Computed values

compound & space group & functional & volume [Å³/atom] & observed \\
\hline
Zn2WPN5 & #9 & DFT (r2SCAN) & 13.3 & - \\
orthorhombic CdP2 & - & r2SCAN+rVV10 & 23.1 & volume = 23.07 Å³/atom (diffraction) \\
SrZnOS & #24 & r2SCANh & 18.9 & - \\
D023 ZrAl3 & I4/mmm & DFT-PBE & 17.5 & volume = 17.26 Å³/atom (diffraction) \\